First-principles data

According to r2SCAN+U+rVV10, Sr2CuTeO6 (I4/m) has a volume of 12 Å³ per atom. Experiment gives it a volume of 12.49 Å³/atom (diffraction).
At the HSEsol level, Sr₈Ca₁₅MgSb₁₆ (Cm, no. 8) shows a calculated band gap of 1.6 eV.
At the r2SCAN+U level, PbMg₂₄Ni₇O₃₂ (Pm3̄m, no. 221) shows a largest atomic moment of 1.65 μB, a magnetisation of 0.04 T and a lead of parallel spins over the best other order of -117 meV per magnetic atom.
At the r2SCAN+rVV10 level, GaAl₂Sb₃ (Cc, no. 9) shows a shear modulus of 33 GPa and a Young's modulus of 83 GPa.
At the r2SCAN level, Rb₂GeTeO₆ (R3, no. 146) shows a shear modulus of 40 GPa and a Young's modulus of 100 GPa.
According to r2SCAN, a (100) slab of PtSnTe (P2₁3, no. 198) has a work function of 4.6 eV.
At the r2SCAN level, In₂(CN₂)₃ (R3̄c, no. 167) shows a volume of 14 Å³ per atom.
At the LDA level, the (110) surface of La4Ni3Ir (Pmm2) (no spin) shows a surface energy of 1.1 J/m².
At the RPBE level, a (100) slab of Ba₄Bi₃ (I4̄3d, no. 220) (slab: large) shows an adsorption energy of H by RPBE of 0.264 eV, an adsorption energy of CO by RPBE of -0.35 eV and an adsorption energy of H less that of CO by RPBE of 0.61 eV.
At the r2SCAN level, MnFeAl4 (Cmmm) shows a largest atomic moment of 3.06 μB, a magnetisation of 0.00 T, a size of the spin polarisation at Fermi level of 0.00 % and a lead of parallel spins over the best other order of -65 meV per magnetic atom.
At the r2SCAN level, SrIrAl₄Si₂ (P4/mmm, no. 123) shows a density of 4.99 g/cm³, an energy above competing phases of -47 meV/atom, a cohesive energy of 4.69 eV/atom and a states at Fermi level of 0.21 per eV per atom.
At the the study of doping limits (r2SCAN, against HSE06's band edges) level, CdZn3Te4 (I-42m) shows a p-type doping limit above the valence-band top of -0.46 eV and a n-type doping limit below the conduction-band bottom of 0.139 eV.
At the r2SCAN+rVV10 level, TlBF₄ (Pnma, no. 62) shows a volume of 15 Å³ per atom. In the lab, it shows a volume of 16.17 Å³/atom (diffraction).
At the PET-MAD, on structures that it relaxed and DFT didn't level, the (010) surface of La2Rh5B4 (Fmmm) (remark: on (010), next to B and La) shows a barrier to splitting adsorbed N2 by a learned potential, which relaxed the structures of 0.25 eV and an energy of N2's fragments side by side by a learned potential, which relaxed the structures of -3.50 eV.
According to r2SCAN+rVV10, a (101̄2) slab of B82-Zr₂Al (P6₃/mmc, no. 194) has a work function of 3.9 eV.
At the r2SCANh level, NiSi64 (R-3m) shows a density of 2.39 g/cm³ and an energy above competing phases of 28 meV/atom.
According to r2SCAN+rVV10, Cs₂AgVS₄ (Fddd, no. 70) has a formation energy of -1.2 eV per atom.
At the r2SCAN level, Ag₈Mg₃Ga₄WF₂₈ (Pm, no. 6) shows a formation energy of -2.4 eV per atom.
According to PBEsol, Y₄CdS₂ (Cmcm, no. 63) has a magnetic moment of 0.0 μB per atom.
At the HSE06 level, Mg₂ZnO₃ (Immm, no. 71) shows a complexity factor of the electrons in HSE06 of 1, an electron mass in HSE06, in the lightest direction of 0.33 mₑ, an electron mass in HSE06, in the heaviest direction of 0.33 mₑ, an assured complexity factor of the electrons in HSE06 of 1 and an assured density-of-states mass of the electrons in HSE06 of 0.32 mₑ.
According to r2SCAN, ZrAuAl₂ (P4/mmm, no. 123) (remark: with spin-orbit coupling) has an energy above competing phases of 45 meV/atom.
According to HSE06, DyWB₄ (Pbam, no. 55) has a density of 10.28 g/cm³ and an energy above competing phases of -57 meV/atom.
According to r2SCAN+rVV10, Y₂Os (I4/mmm, no. 139) has a formation energy of -0.2 eV per atom.
According to r2SCAN, HfW₂N (P4/nmm, no. 129) has a shear modulus of 146 GPa and a Young's modulus of 375 GPa.
At the r2SCAN+rVV10 level, Cu₂Cd₃P₁₀ (R3m, no. 160) shows a density of 4.49 g/cm³, an energy above competing phases of -8 meV/atom and a cohesive energy of 3.36 eV/atom.
At the r2SCAN+rVV10 level, InS (I4/mcm) shows a magnetic moment of 0.0 μB per atom.
At the HSE06 level, ZnGa₂GeN₄ (I4̄2m, no. 121) shows a calculated least direct gap of 3.00 eV, a density of 6.10 g/cm³ and an energy above competing phases of 9 meV/atom. In the lab, ZnGa2GeN4 (alloy, P63mc) shows a band gap of 3.02 eV.
At the r2SCAN level, the (211) surface of Co5Pt4 (I4/mmm) shows a work function of 4.8 eV.
According to r2SCAN, Cu2InBS4 (I-42m) has a formation energy of -0.5 eV per atom.
According to r2SCAN, a (001) slab of Lu₃Ir₃Ga₈ (Immm, no. 71) has a surface energy of 1.2 J/m².
According to r2SCAN+rVV10, RuIn7Ga8Sb16 (I-42m) has a density of 5.73 g/cm³, an energy above competing phases of 91 meV/atom and a cohesive energy of 3.07 eV/atom.
At the HSE06 level, In8SbAs7 (F-43m) shows a calculated band gap with spin-orbit coupling of 0.07 eV.